Within optB88-vdW, LaZr2Ir2 intermetallic [I4/mmm] (at 2 GPa) is found to have an atomic volume of 22.6 Å³/atom.
SrCu2O3 [Cmmm] (at 5 GPa) was studied in r2SCAN meta-GGA, where its electronic density of states near the Fermi level (within about 0.4 eV) equals 0.293 states/eV per atom and its Γ-point frequency of the computational cell's topmost phonon branch equals 635.4 cm^-1.
C40 CrSi2 [P6222] (-1.5% biaxial strain in the (0001) plane) was studied in r2SCAN meta-GGA, where its a-axis length equals 4.300 Å, its c equals 6.362 Å, its density equals 5.290 g cm⁻³, its mean nearest-neighbour distance equals 2.456 Å, its shortest Cr–neighbor distance in the first coordination shell equals 2.458 Å and its maximum first-shell bond length around chromium equals 2.487 Å. In experiments on unstrained CrSi2 (C40, P6222), a = 4.42, c = 6.35 Å. In experiments on unstrained CrSi2 (P6222), the density is 4.98 g/cm³ (300 K).
Within SevenNet-0 (machine-learned potential), the barium magnesium oxide Ba3MgO [Pm-3m] is found to have a polycrystalline shear modulus in the Voigt-Reuss-Hill approximation of 11.98 GPa, a Hill Young's modulus E_H of 32.27 GPa, a single-crystal elastic constant C11 of 47.90 GPa, a single-crystal elastic constant C12 of 28.51 GPa, a single-crystal elastic constant C44 of 13.81 GPa and a polycrystalline Poisson's ratio ν (Hill average) of 0.346.
Within HSE06+D3, N [Cmcm] (+1.5% uniaxial strain along [010]) is found to have a calculated direct band gap of 9.624 eV, a ΔE vs. the undeformed cell of 0.010 meV/atom and an applied uniaxial stress (σ > 0 for tension) of 0.060 GPa. Experiment gives N2 (Pa-3) an optical gap of 8.5 eV (film, 6 K, VUV absorption).
Within DFT (PBEsol), V5Ir intermetallic [Cmmm] is found to have an atomic volume of 13.0 Å³/atom.
RuAl2 [Fddd] (at 2 GPa) was studied in DFT (PBEsol), where its polycrystalline shear modulus in the Voigt-Reuss-Hill approximation equals 113.5 GPa, its Hill Young's modulus E_H equals 283.7 GPa, its polycrystalline Poisson's ratio ν (Hill average) equals 0.249, its speed of sound (longitudinal, polycrystalline) equals 7.330 km/s, its isotropic aggregate V_S equals 4.235 km/s and its Debye temperature Θ_D from the average sound velocity equals 587.0 K. In experiments on RuAl2 (orthorhombic TiSi2 type, Fddd) at ambient pressure, the Debye temperature is 520 K (ceramic, from elastic constants, ultrasonic pulse echo).
Within evGW0@r2SCAN, the yttrium gold selenide YAuSe2 [R-3m] is found to have a calculated direct band gap of 3.659 eV.